With r²SCAN, we obtain for a neutral Ge vacancy (site 3 of 4) in ordered Sn0.0625Si0.4375Ge0.5 [Amm2] (32 atoms/cell) an average outward movement of the atoms coordinating the defect site of -0.656 Å and a largest atomic shift in the host crystal of 2.507 Å.
With r²SCAN, we obtain for a Sn atom occupying a Tl lattice site (site 1 of 2) in FrTlCl3 [Fm-3m] (substitution level 1/8) (remark: doubtful) a substitution energy E_sub of -0.77 eV.
Experiment gives LaNbO4 (C2/c) an optical gap of 4.35 eV (from a fit that allows for excitons, at an unstated temperature, by diffuse reflectance, on a powder). With HSE, we obtain for a Ge atom occupying a Nb lattice site in monoclinic lanthanum niobate (substitution level 1/4) a calculated largest gap near EF of 4.871 eV, a calculated E_LUMO − E_HOMO of 0.131 eV, a total spin moment ms of the cell of 1 μB and a maximum atom-resolved spin moment of 0.336 μB.
With PBEsol+DMFT, we obtain for CoNiAl2 [P4/mmm] a highest long-lived on-site d-electron moment in the paramagnetic (PM) phase of 0.275 μB, a largest instantaneous d-shell moment m_inst of 1.327 μB and a mass enhancement factor of 1.428.